First-principles data

Task: estimate the hybrid DFT (HSE06) result for Cs2 H9 Mg3 Rb1 (space group R$\bar{3}$m) ([11$\bar{2}$0] axis strained uniaxially by -1%).
Answer: lowest zone-centre optic mode frequency (negative when imaginary) 55.40 cm⁻¹

Q: What does PET-OMat-S (machine-learned potential) give for Ta4NiIr7 (space group C2/m) (+2% biaxial strain in the (001) plane)?
A: The volume per atom is 15.6 Å^3/atom.

Task: estimate the DFT (r2SCAN) result for As4 Be1 Ge1 Si1 Zn1 (space group I$\bar{4}$).
Answer: harmonic average of the effective mass of holes over crystal directions 0.187 m0

Task: estimate the DFT (r2SCAN) result for Mg3Au2Ag (space group P4/mmm).
Answer: volume per atom 17.7 Å^3/atom

Task: estimate the DSH result for Bi3 O12 Sb3 W1 (space group R3).
Answer: calculated band gap 4.00 eV

Q: What does DFT-PBEsol give for Cu$_5$Si (pentacopper silicide) (space group R32) (in the Cu$_5$Ge lattice) (remark: without LO-TO splitting)?
A: The highest phonon wavenumber at q = 0 (without LO–TO splitting) is 261 cm⁻¹.

Q: What does MACE-MPA-0 (machine-learned potential) give for K1 S1 Sb1 (space group P2$_1$/m)?
A: The VRH shear modulus G is 4.69 GPa, the isotropic Young's modulus in the Voigt–Reuss–Hill (VRH) scheme is 12.73 GPa, the Poisson's ratio (Voigt–Reuss–Hill average) is 0.358, the polycrystalline longitudinal sound velocity is 2.675 km/s, the transverse sound velocity v$_t$ of the polycrystalline aggregate is 1.257 km/s and the Debye temperature from elastic constants is 127.6 K.

Task: estimate the DFT-PBEsol result for Be1 Te2 Zn1 (space group P$\bar{4}$m2).
Answer: lowest zone-centre optic mode frequency (negative when imaginary) 72.00 cm⁻¹, average lattice thermal conductivity at 300 K 21.36 W/m·K, κ$_L$ perpendicular to c at 300 K 22.44 W/m·K, κ$_{ph}$ ∥ c at 300 K 19.20 W/m·K and orientation-averaged phonon thermal conductivity at 300 K for isotopically pure material 23.21 W/m·K

Q: What does DFT-PBEsol give for Cu2 Pt1 (space group Fm$\bar{3}$m)?
A: The volume per atom is 15.5 Å^3/atom.

Q: What does DFT-PBEsol give for Al1 Cu1 Se4 Si1 (space group I$\bar{4}$)?
A: The lowest zone-centre optic mode frequency (negative when imaginary) is 74.98 cm⁻¹, the mean high-frequency relative permittivity is 8.402 and the zero-frequency electronic refractive index (directional average) is 2.899.

Q: What does hybrid DFT (HSE06) give for Hg2 Mg1 S6 Zn3 (space group Cm) (+4.5% [001]/[010] shear strain)?
A: The calculated lowest direct band-gap energy E$_{dir}$ is 1.786 eV, the E$_{strained}$ − E$_{unstrained}$ is 3.266 meV atom⁻¹ and the shearing stress is 1.041 GPa.

Task: estimate the PET-OMAD-S (machine-learned potential) result for Ag1 Pt1 (space group P$\bar{6}$m2).
Answer: formation energy -0.02 eV/atom

Q: What does PBEsol+D3 give for Ba3 S1 Te2 (space group I4/mmm)?
A: The harmonic average of the effective mass of holes over crystal directions is 0.355 m0.

Task: estimate the PET-OMAD-S (machine-learned potential) result for CsIO$_3$ (cesium iodate) (space group R3m) (in the RbIO$_3$ lattice) (remark: without LO-TO splitting).
Answer: highest phonon wavenumber at q = 0 (without LO–TO splitting) 661 cm⁻¹

Task: estimate the DFT-PBEsol result for HfSi$_2$ (hafnium disilicide) (space group Cmcm) (in the NbSi$_2$ lattice).
Answer: near-Fermi-level density of states (DOS, window half-width ≈ 0.2 eV) 0.186 states/eV per atom

Q: What does DFT (r2SCAN) give for Rb2PbCd2Se4 (space group C2/m)?
A: The lowest zone-centre optic mode frequency (negative when imaginary) is 31.90 cm⁻¹.

Task: estimate the LDA+SOC result for Ag2 Cu1 (space group P6$_3$/mmc) (in the Pt$_2$Cu lattice).
Answer: near-Fermi-level density of states (DOS, window half-width ≈ 0.2 eV) 0.265 states/eV per atom

Task: estimate the DFT (r2SCAN) result for LiScSn2O6 (space group R3).
Answer: electron effective mass 0.42 m0

Q: What does N12 give for Mn1 Ru2 Sn1 (space group R$\bar{3}$m) (in the MnRu$_2$Ga lattice)?
A: The calculated band gap is 0.00 eV.

Q: What does hybrid DFT (HSE06) give for Mo2 N3 V1 (space group R32)?
A: The calculated band gap is 0.00 eV.

Task: estimate the MACE-MPA-0+D3(BJ) (machine-learned potential) result for AlSb (space group P42/mnm) (remark: without LO-TO splitting).
Answer: highest phonon wavenumber at q = 0 (without LO–TO splitting) 310 cm⁻¹
As measured, AlSb (F-43m) has a highest zone-centre phonon of 319 cm⁻¹ (infrared reststrahlen reflectivity).

Task: estimate the hybrid DFT (HSE06) result for ZrNbGe2O8 (space group Immm) (at 5 GPa).
Answer: near-Fermi-level density of states (DOS, window half-width ≈ 0.4 eV) 0.109 states/eV per atom

Q: What does hybrid DFT (HSE06) give for double perovskite NaLa$_2$TaO$_6$ (+0.75% [010]/[100] shear strain) (remark: without LO-TO splitting)?
A: The highest phonon wavenumber at q = 0 (without LO–TO splitting) is 750 cm⁻¹.

Task: estimate the PET-MAD-S 1.6 (machine-learned potential) result for Ge1 In2 Te1 (space group I$\bar{4}$2d) (ε$_{biax}$ = -0.8% in the (001) plane).
Answer: lowest zone-centre optic mode frequency (negative when imaginary) 38.56 cm⁻¹

Task: estimate the PET-OMat-S (machine-learned potential) result for MoP (space group P-6m2).
Answer: lowest zone-centre optic mode frequency (negative when imaginary) 371.1 cm⁻¹

Q: What does hybrid DFT (HSE06) give for Cl1 H1 K1 Na1 O1 (space group Pm) (remark: doubtful: it includes the strain energy of another functional's geometry)?
A: The mixing enthalpy with respect to P21/m K$_2$HOCl and P21/m Na$_2$HOCl is 8.644 meV atom⁻¹.

Task: estimate the DFT (LDA) result for inverse Heusler Ti$_2$CoSi (in the Ti$_2$CoGa lattice).
Answer: lowest zone-centre optic mode frequency (negative when imaginary) 187.4 cm⁻¹

Q: What does CAM-B3LYP give for Cd1 Ga4 O10 Pb3 (space group P1)?
A: The calculated lowest direct band-gap energy E$_{dir}$ is 6.563 eV.

Task: estimate the HLE16 result for Br2 Cl2 Cs2 In1 K1 (space group P2/m).
Answer: electron effective mass 1.07 m0

Task: estimate the r2SCAN+D3(BJ) result for Ga6 S1 Se5 (space group P3m1) (pressurized to 3 GPa) (remark: without LO-TO splitting).
Answer: highest phonon wavenumber at q = 0 (without LO–TO splitting) 343 cm⁻¹

Q: What does hybrid DFT (HSE06) give for Ca1 In4 Mg1 O8 (space group Pm)?
A: The calculated band gap is 3.12 eV.

Q: What does DFT (r2SCAN) give for Al1 La1 Zn1 (space group Imm2)?
A: The distance from zinc to the furthest atom in its first coordination sphere is 2.941 Å.